First-principles data

Q: What does r²SCAN+U give for CrTiMoO6 [P2_1/c]?
A: The cell volume per atom is 10.5 A^3/atom.

Q: What does r²SCAN give for Mn4N3 [Pm-3m]?
A: The cell volume per atom is 10.1 A^3/atom.

Q: What does r²SCAN+rVV10 give for InGa3Se6 [P1]?
A: The cell volume per atom is 25.8 A^3/atom.

Q: What does r²SCAN+rVV10 give for Al2MoSe4 [R-3]?
A: The cell volume per atom is 25.6 A^3/atom.

Task: estimate the r²SCAN result for Mn2TeO6 [Pbcn].
Answer: cell volume per atom 10.6 A^3/atom

Task: estimate the r²SCAN+rVV10 result for La2PtSe4 [P2_1/c].
Answer: cell volume per atom 25.1 A^3/atom

Task: estimate the r²SCAN+rVV10 result for MgAu2S2 [I4/mmm].
Answer: cell volume per atom 20.3 A^3/atom

Task: estimate the r²SCAN+rVV10 result for HfGe4Bi5 [Pm].
Answer: cell volume per atom 27.7 A^3/atom

Task: estimate the r²SCAN+U result for ZnSn2VO6 [R3].
Answer: cell volume per atom 11.6 A^3/atom

Q: What does r²SCAN give for Cu2Ti2O5 [P-1]?
A: The cell volume per atom is 11.9 A^3/atom.

Q: What does r²SCAN+rVV10 give for Cu2HfRuS5 [Pmn2_1]?
A: The cell volume per atom is 16.9 A^3/atom.

Q: What does r²SCAN give for ZrTa2C2 [Cm]?
A: The cell volume per atom is 13.5 A^3/atom.

Task: estimate the r²SCAN+U result for NaLaCr2O4 [P4/mmm].
Answer: cell volume per atom 12.8 A^3/atom

Task: estimate the r²SCAN result for Al2SnSi2 [Pmm2].
Answer: cell volume per atom 20.7 A^3/atom

Task: estimate the r²SCAN result for V2MoIn [Fm-3m].
Answer: cell volume per atom 16.1 A^3/atom

Q: What does r²SCAN give for Al3Si [Pmma]?
A: The cell volume per atom is 17.0 A^3/atom.

Task: estimate the r²SCAN+rVV10 result for SiO [Cmcm].
Answer: cell volume per atom 13.1 A^3/atom

Q: What does r²SCAN give for HfMo2O5 [C2/c]?
A: The cell volume per atom is 11.3 A^3/atom.

In the lab, Co2Si (Pnma) shows a volume of 10.89 Å³/atom (diffraction).
Q: What does r²SCAN give for Co2Si [I4/mcm]?
A: The cell volume per atom is 11.0 A^3/atom.

Q: What does r²SCAN give for Ac6OsO12 [R-3]?
A: The cell volume per atom is 17.6 A^3/atom.

Q: What does r²SCAN+rVV10 give for Ta2S5 [C2/m]?
A: The cell volume per atom is 21.5 A^3/atom.

Q: What does r²SCAN+rVV10 give for V3PdSb3 [C2]?
A: The cell volume per atom is 18.6 A^3/atom.

Q: What does GGA-PBEsol give for Fe3AgAl2B3 [Cmcm]?
A: The cell volume per atom is 10.1 A^3/atom.

Q: What does r²SCAN+rVV10 give for Zn2(CO3)S [Pmma]?
A: The cell volume per atom is 15.0 A^3/atom.